DFT results

ensemble Monte Carlo (on r2SCAN's valleys corrected by HSE06) gives tetragonal BeTe<sub>2</sub>Zn in No. 115 (bands: hse06, direction: fastest, kelvin: 300, field: 100, length: 50) a Monte Carlo electron mobility along the field of 490 cm²/Vs.

r2SCAN gives the orthorhombic BeS<sub>2</sub>Zn(320) surface in No. 33 an E<sub>surf</sub> of 0.55 J/m2.

r2SCAN gives trigonal Li<sub>2</sub>S<sub>2</sub>Sn in No. 164 a heat of formation of -1.02 eV per atom.

rev-vdW-DF2 gives rhombohedral AlSiTe<sub>3</sub> in No. 148 a volume per atom of 28.9 Å3/atom.

r2SCAN predicts that orthorhombic CuHfRbS<sub>3</sub> in No. 63 has a calculated E<sub>gap</sub> of 0.98 eV. When CuHfRbS3 (Cmcm) is measured, the band gap is 1.7 eV (powder, diffuse reflectance).

HSE06 predicts that Na2MgCd3Al2Te8 in P-4 has a magnetization M of 0.00 μB/atom.

r2SCAN gives cubic Ba<sub>4</sub>Ga<sub>12</sub>P<sub>6</sub>Sn<sub>4</sub>Zn in No. 217 a magnetization M of 0.00 μB/atom.

anisotropic Eliashberg theory in PBEsol predicts that tetragonal H<sub>3</sub>PPd<sub>6</sub> in No. 99 has a superconducting critical temperature T<sub>c</sub> (anisotropic Migdal–Eliashberg) of 0.6 K.

a symmetry test for piezoelectricity gives cubic ClFHf<sub>2</sub>Mg<sub>6</sub>N<sub>6</sub> in No. 225 a maximum piezoelectric energy-harvesting FOM (e<sub>31</sub>,f)²/(ε_0ε_r) of 0.0 GPa, a hydrostatic piezoelectric coefficient d<sub>h</sub> of 0.0 pC/N, a maximum shear piezoelectric coefficient of 0.0 pC/N and a max. thickness-shear k² of 0.0 %.

r2SCAN gives the (001) surface of Sc4TaN5 in I4/m an electron work function of 2.12 eV.

an optimally tuned hybrid (PBE-based) predicts that half-Heusler LiMgP in No. 216 has a calculated lowest direct band gap minus fundamental band gap from the optimally tuned hybrid of 1.19 eV, a tuned amount of Fock exchange in the short range of 30.1 % and a Wannier spread Ω of the orbital used for tuning of 2.78 Å².

strained cells' levels (r2SCAN, without spin-orbit coupling) gives Ag3Cu5O4 in C2/m (temperature: 600, bands: hse06, carriers: electrons, doping: 19) an electron deformation potential of 4.4 eV.

HSE06 gives cubic AsAuBa<sub>2</sub> in No. 225 (temperature: 300) a lattice contribution to the thermal conductivity at 300 K, maximum over all directions (Boltzmann transport, HSE06) of 0.92 W/m-K, a directionally averaged lattice thermal conductivity κ<sub>L</sub> of the isotopically pure crystal at 300 K from the HSE06 phonon BTE of 0.92 W/m-K, a four-phonon scattering fraction for heat-carrying phonons at 300 K (BTE, HSE06) of 14.8 %, a phonon MFP at 50% of cumulative κ<sub>L</sub> at 300 K from the HSE06 Boltzmann transport equation of 3.7 nm, a lattice contribution to the a-axis thermal conductivity at 300 K (HSE06 + BTE) of 0.92 W/m-K and a κ<sub>lat</sub> along the b axis at 300 K from the phonon Boltzmann equation in HSE06 of 0.92 W/m-K.

PBEsol gives the orthorhombic Rh<sub>5</sub>Si<sub>3</sub>(010) surface in No. 55 an electron work function of 4.40 eV.

HSE06 predicts that orthorhombic LiNbO<sub>3</sub> in No. 62 has a heat of formation of -2.62 eV per atom. When LiNbO3 (R3c) is measured, the formation enthalpy is -1338 kJ/mol.

r2SCAN gives SnMoO4 in P21/c a rigidity modulus of 114 GPa and an E of 294 GPa.